Simulation summary

| Formula | Symmetry | System | experiment | Functional | Remark | Mean atomic volume [Å³ per atom] |
|---|---|---|---|---|---|---|
| InNi3Ag2 | R-3m | - | - | DFT (LDA) | - | 13.8 |
| Zn2P | C2/m | - | - | DFT (LDA) | - | 14.5 |
| PtPdNb6 | Pm-3 | - | - | OFR2 | - | 17.0 |
| Hg2Cd2BeSe5 | I-4m2 | - | - | r2SCAN+SOC | - | 26.4 |
| Nb2S | P4/nmm | +2% uniaxial strain along [110] | - | r2SCAN+D3(BJ) | - | 17.1 |
| PbHfGe2O8 | Cmm2 | - | - | PET-MAD-S 1.6 (machine-learned potential) | - | 11.2 |
| TaGe2 | P6222 | at 5 GPa | TaGe2 (P6222) at ambient pressure: volume = 15.79 Å³/atom (diffraction) | PET-OMAD-S (machine-learned potential) | - | 15.3 |
| zinc-blende ZnTe | - | - | volume = 28.22 Å³/atom (diffraction) | r2SCAN+D3(BJ)+SOC | - | 28.1 |
| AlGaP2 | P-4m2 | at 4.5 GPa | - | DFT-r2SCAN | - | 19.5 |
| Al3Ga2In2P7 | R3m | - | - | DFT-PBEsol | - | 21.7 |
| Ga5Hf3 | Pmmm | - | - | r2SCAN+SOC | - | 17.5 |
| Ba2SrMg | F-43m | - | - | MACE-MPA-0 (machine-learned potential) | - | 47.5 |
| Pd4RuTi3 | P4/mmm | - | - | DFT-HSE06 | - | 14.9 |
| Mo4ZnInC2 | P-6m2 | - | - | SOGGA11 | - | 14.3 |
| RbIF6 | R-3m | - | - | DFT-r2SCAN | doubtful: two programs disagree under PBEsol | 17.6 |
| BaMoO4 | P21/m | - | BaMoO4 (I41/a): volume = 16.67 Å³/atom (298 K, diffraction) | DFT-r2SCAN | - | 17.2 |
| CuSi | Immm | at 10 GPa | - | r2SCAN+rVV10 | - | 12.8 |
| columbium | Fddd | at 6 GPa | Nb (Im-3m) at ambient pressure: volume = 18.56 Å³/atom (diffraction) | DFT-PBEsol | - | 17.3 |
| InAl3N2As2 | P3m1 | at 5 GPa | - | rev-vdW-DF2 | - | 17.0 |
| MgLi2Cl4 | Cmmm | - | - | PET-OMat-S (machine-learned potential) | - | 20.0 |
| CaBi | P63/mmc | -1.6% biaxial strain in the (0001) plane | - | DFT-PBEsol | - | 32.8 |
| Zn4Co2Mn | R-3m | - | - | MACE-MPA-0 (machine-learned potential) | - | 12.9 |
| TaNi2Si2 | I4/mmm | - | - | DFT-r2SCAN | - | 12.6 |
| CdK2Cs2P2 | R-3m | - | - | SCAN+rVV10 | - | 40.0 |